Q: What does DFT-LDA give for KScZr2O6 [#121] (at p = 4.5 GPa)?
A: The lattice constant a is 5.425 Å, the lattice constant c is 8.193 Å, the density is 4.993 g/cm³, the mean distance to the nearest neighbour is 2.123 Å and the mean distance from the Sc site to its 4 nearest neighbours is 2.090 Å.

Q: What does PBE+D3(BJ) give for 1T-NiTe2 [#164] (-1% (0001) biaxial strain)?
A: The lattice constant a is 3.801 Å, the lattice constant c is 5.162 Å, the density is 8.069 g/cm³, the mean distance to the nearest neighbour is 2.565 Å, the shortest distance from Te to its first shell of neighbours is 2.565 Å and the longest distance from Te to its first shell of neighbours is 2.565 Å.
As measured, unstrained NiTe2 (CdI2-type trigonal (1T), P-3m1) has a = 3.855 Å (300 K, powder XRD). As measured, unstrained NiTe2 (P-3m1) has a density of 7.72 g/cm³ (directly measured).

Task: estimate the DFT (PBEsol) result for HfZrO4 [Cmmm] (at 4 GPa).
Answer: lattice constant a 6.779 Å, lattice constant b 6.792 Å, lattice constant c 3.209 Å, density 7.500 g/cm³, mean distance to the nearest neighbour 2.068 Å and shortest distance from O to its first shell of neighbours 2.058 Å

Q: What does DFT (PBEsol) give for Ni3Sn2Bi2 [#12] (-0.75% (001) biaxial strain)?
A: The lattice constant a is 12.32 Å, the lattice constant b is 4.054 Å, the lattice constant c is 5.478 Å, the density is 10.50 g/cm³, the mean distance to the nearest neighbour is 2.616 Å and the shortest distance from Sn to its first shell of neighbours is 2.627 Å.

Q: What does DFT (PBE) give for ordered GaP0.25As0.25Sb0.5 [#1] (+2.25% uniaxial strain parallel to [100])?
A: The lattice constant a is 7.406 Å, the lattice constant b is 8.380 Å, the lattice constant c is 8.387 Å, the density is 4.961 g/cm³, the mean distance to the nearest neighbour is 2.506 Å and the shortest distance from Ga to its first shell of neighbours is 2.415 Å.

Q: What does DFT (PBEsol) give for ThGa2 [P6/mmm]?
A: The lattice constant a is 4.220 Å, the lattice constant c is 4.192 Å, the density is 9.542 g/cm³, the mean distance to the nearest neighbour is 2.696 Å, the shortest distance from Ga to its first shell of neighbours is 2.436 Å and the longest distance from Ga to its first shell of neighbours is 2.436 Å.
Experimentally, it has a = 4.249, c = 4.253 Å (diffraction).

Task: estimate the DFT (PBEsol) result for CoNiAl3 [#160] (-3% (0001) biaxial strain).
Answer: lattice constant a 2.645 Å, lattice constant c 31.93 Å, density 5.112 g/cm³, mean distance to the nearest neighbour 2.491 Å, shortest distance from Co to its first shell of neighbours 2.455 Å and longest distance from Co to its first shell of neighbours 2.645 Å

Task: estimate the DFT (PBEsol) result for β-GaAlO3 (-0.75% (001) biaxial strain).
Answer: lattice constant a 12.02 Å, lattice constant b 2.977 Å, lattice constant c 5.743 Å, density 4.806 g/cm³, mean distance to the nearest neighbour 1.807 Å and shortest distance from Ga to its first shell of neighbours 1.937 Å

Q: What does DFT (PBEsol) give for ordered NiGe0.25Si0.75 [#6]?
A: The lattice constant a is 5.137 Å, the lattice constant b is 3.395 Å, the lattice constant c is 5.569 Å, the density is 6.696 g/cm³, the mean distance to the nearest neighbour is 2.278 Å and the β of the conventional cell is 90.06 °.

Task: estimate the DFT (PBEsol) result for In2Ga3YN6 [#156] (-0.75% (0001) biaxial strain).
Answer: lattice constant a 3.368 Å, lattice constant c 16.66 Å, density 6.206 g/cm³, mean distance to the nearest neighbour 1.999 Å, shortest distance from Y to its first shell of neighbours 2.142 Å and longest distance from Y to its first shell of neighbours 2.288 Å

Task: estimate the DFT (PBEsol) result for Ga2AlN3 [#8] (-1.5% (001) biaxial strain).
Answer: lattice constant a 11.45 Å, lattice constant b 3.111 Å, lattice constant c 7.570 Å, density 5.314 g/cm³, mean distance to the nearest neighbour 1.903 Å and shortest distance from Ga to its first shell of neighbours 1.918 Å

Task: estimate the DFT (PBE) result for Na5LiS6 [Amm2] (at 2 GPa).
Answer: lattice constant a 5.248 Å, lattice constant b 12.82 Å, lattice constant c 7.350 Å, density 2.110 g/cm³, mean distance to the nearest neighbour 2.465 Å and shortest distance from Na to its first shell of neighbours 2.812 Å

Task: estimate the PBE+D3(BJ) result for TaMoSSe3 [#156] (+1% (0001) biaxial strain).
Answer: lattice constant a 3.354 Å, lattice constant c 12.44 Å, density 7.480 g/cm³, mean distance to the nearest neighbour 2.524 Å, shortest distance from Ta to its first shell of neighbours 2.465 Å and longest distance from Ta to its first shell of neighbours 2.595 Å

Task: estimate the DFT (PBE) result for ordered InP0.5As0.5 [#5].
Answer: lattice constant a 6.072 Å, lattice constant b 18.22 Å, lattice constant c 6.073 Å, density 4.975 g/cm³, mean distance to the nearest neighbour 2.612 Å and β of the conventional cell 90.00 °

Q: What does DFT (PBE) give for RuCo [#12] (+2.25% uniaxial strain parallel to [010])?
A: The lattice constant a is 9.332 Å, the lattice constant b is 2.707 Å, the lattice constant c is 4.438 Å, the density is 10.73 g/cm³, the mean distance to the nearest neighbour is 2.534 Å and the shortest distance from Co to its first shell of neighbours is 2.513 Å.

Task: estimate the DFT (PBE) result for HfMoN2 [P-6m2].
Answer: lattice constant a 2.958 Å, lattice constant c 5.829 Å, density 11.37 g/cm³ and mean distance to the nearest neighbour 2.209 Å

Task: estimate the DFT (PBEsol) result for fluorite-type Al2Cu [#225] (+1% (111) biaxial strain).
Answer: lattice constant a 5.757 Å, density 4.091 g/cm³, mean distance to the nearest neighbour 2.478 Å, shortest distance from Cu to its first shell of neighbours 2.478 Å, longest distance from Cu to its first shell of neighbours 2.498 Å and strain normal to the (111) plane -0.578 %
In the lab, unstrained Al2Cu (I4/mcm) shows a density of 4.35 g/cm³.

Task: estimate the DFT (PBEsol) result for ordered Ge0.75Si0.25 [#12] (-3% (001) biaxial strain).
Answer: lattice constant a 14.31 Å, lattice constant b 3.841 Å, lattice constant c 6.902 Å, density 4.800 g/cm³, mean distance to the nearest neighbour 2.386 Å and shortest distance from Si to its first shell of neighbours 2.342 Å

Task: estimate the DFT (PBEsol) result for ordered CdS0.6Se0.2Te0.2 [#160].
Answer: lattice constant a 4.247 Å, lattice constant c 52.25 Å, density 5.278 g/cm³ and mean distance to the nearest neighbour 2.571 Å

Q: What does PBE+D3(BJ) give for MoSSe [P-6m2] (at 1 GPa)?
A: The lattice constant a is 3.199 Å, the lattice constant c is 12.23 Å, the density is 6.339 g/cm³ and the mean distance to the nearest neighbour is 2.460 Å.

Task: estimate the DFT (PBE) result for Si6CSn5 [#8] (+2.4% uniaxial strain parallel to [100]).
Answer: lattice constant a 17.44 Å, lattice constant b 3.189 Å, lattice constant c 9.755 Å, density 4.776 g/cm³, mean distance to the nearest neighbour 2.359 Å and shortest distance from Sn to its first shell of neighbours 2.345 Å

Q: What does PBE+U give for Na16Eu6C [#229]?
A: The lattice constant a is 12.03 Å.

Task: estimate the DFT (PBEsol) result for ordered In0.5Ga0.5As0.5Sb0.5 [#160] (+2% uniaxial strain parallel to [0001]).
Answer: lattice constant a 4.285 Å, lattice constant c 21.78 Å, density 5.483 g/cm³, mean distance to the nearest neighbour 2.621 Å, shortest distance from In to its first shell of neighbours 2.652 Å and longest distance from In to its first shell of neighbours 2.751 Å

Task: estimate the PBE+U result for CaCo3Mn4O12 [#204].
Answer: lattice constant a 7.416 Å